Computed values

When TaC [P63/mmc] is calculated with r²SCAN, the volume per atom is 11.7 Å^3/atom. In experiments on TaC (Fm-3m), the volume is 11.04 Å³/atom (diffraction).